At the PET-OMat-S (machine-learned potential) level, MnFeGe2 (P4/mmm) (P4/mmm order with 67% unlike pairs) shows a cell volume per atom of 12.3 Å^3/atom.
According to r2SCAN, manganese aluminum (P4/mmm) (+1.5% [110] uniaxial strain) has a cell volume per atom of 13.5 Å^3/atom.
At the PBEsol level, Rb2LiBiF6 (Fm-3m) shows a cell volume per atom of 16.3 Å^3/atom.
At the GAM level, CdHg2S2Se (R3m) (-0.75% (0001) biaxial strain) shows a cell volume per atom of 29.0 Å^3/atom.
At the r2SCAN level, Pb2AlBiO6 (Fm-3m) shows a cell volume per atom of 12.8 Å^3/atom.
At the vdW-DF3-opt2 level, Sr6Ca6SnSi5 (P-6) shows a cell volume per atom of 30.2 Å^3/atom.
According to PBEsol, Ag2ZnSiSTe3 (Cm) has a cell volume per atom of 26.6 Å^3/atom.
According to PET-OMat-S (machine-learned potential), Co3Ge (P63/mmc) has a cell volume per atom of 11.3 Å^3/atom.
According to PET-MAD-S 1.6+D3(BJ) (machine-learned potential), NaAu2As (Cmcm) has a cell volume per atom of 21.7 Å^3/atom.
According to PBEsol, SrCaNi4F12 (C2/m) (+1% biaxial strain in the (001) plane) has a cell volume per atom of 13.2 Å^3/atom.
At the PET-OMat-S (machine-learned potential) level, Hf4Mo3 (C2/m) shows a cell volume per atom of 19.0 Å^3/atom.
According to MACE-MPA-0 (machine-learned potential), La2P4O8BrCl (I4/mmm) has a cell volume per atom of 14.3 Å^3/atom.
In experiments on WO3 (P4/nmm), the volume is 13.83 Å³/atom (diffraction). At the PET-MAD-S 1.6 (machine-learned potential) level, tungstia (P4/nmm) shows a cell volume per atom of 13.9 Å^3/atom.
At the TM level, Zr3TiO8 (P-43m) (under an applied pressure of 5 GPa) shows a cell volume per atom of 10.7 Å^3/atom.
According to PET-OMat-S+D3(BJ) (machine-learned potential), Cd4SeTeS2 (Amm2) (+0.8% biaxial strain in the (100) plane) has a cell volume per atom of 28.5 Å^3/atom.
At the PET-OMat-S (machine-learned potential) level, Pt4CoAl5 (P4/mmm) shows a cell volume per atom of 14.1 Å^3/atom.
Experiment gives C10H14O4Pt (P-1) at ambient pressure a volume of 9.54 Å³/atom (200 K, diffraction). At the rVV10 level, C10H14O4Pt (P-1) (under an applied pressure of 4 GPa) (remark: doubtful: the cell isn't fully relaxed) shows a cell volume per atom of 7.8 Å^3/atom.
Experiment gives PbS (Fm-3m) at ambient pressure a volume of 25.91 Å³/atom (150 K, diffraction). According to LDA, lead monosulfide (Cmcm) (under an applied pressure of 6 GPa) has a cell volume per atom of 22.0 Å^3/atom.
At the PBEsol level, HfMo5 (Cmmm) shows a cell volume per atom of 16.0 Å^3/atom.
According to r2SCAN, Ti3Mo4 (I4/mmm) (under an applied pressure of 5 GPa) has a cell volume per atom of 15.6 Å^3/atom.
According to HSE06, KAsS3 (Immm) has a cell volume per atom of 29.4 Å^3/atom.
At the r2SCAN level, Ru4CuAl5 (P4/mmm) shows a cell volume per atom of 13.2 Å^3/atom.
At the r2SCAN level, MgNiGaO4 (Imma) shows a cell volume per atom of 9.9 Å^3/atom.
Experiment gives PdSbSe (P213) a volume of 21.02 Å³/atom (diffraction). According to MACE-MPA-0 (machine-learned potential), milotaite (PdSbSe) has a cell volume per atom of 21.8 Å^3/atom.
At the PBEsol level, In4AlP3Bi2 (I-4m2) shows a cell volume per atom of 28.9 Å^3/atom.
According to revTPSS, Ca2Sn3O8 (C2/m) has a cell volume per atom of 14.1 Å^3/atom.
According to GFN1-xTB (tight binding), 3R-molybdenum(IV) selenide (R3m) (-2% [0001] uniaxial strain) (remark: doubtful: it relaxed to a cell whose proportions differ from the given one's by over 8%) has a cell volume per atom of 19.8 Å^3/atom.
At the r2SCAN level, Fe3CoSi4 (R3) (+2.4% (0001) biaxial strain) (remark: doubtful) shows a cell volume per atom of 11.2 Å^3/atom.
According to PBEsol, Ag2InSbSe4 (I-4m2) (+0.5% (001) biaxial strain) has a cell volume per atom of 22.3 Å^3/atom.
At the r2SCAN level, Mn4GeTe5 (R-3m) (remark: not the ground state) shows a cell volume per atom of 25.6 Å^3/atom.
At the PET-OMat-S (machine-learned potential) level, LiIrNiGa (F-43m) shows a cell volume per atom of 12.5 Å^3/atom.
At the HSE06 level, Ru2Ni3Al3Si2 (Amm2) (+2% (001) biaxial strain) shows a cell volume per atom of 12.2 Å^3/atom.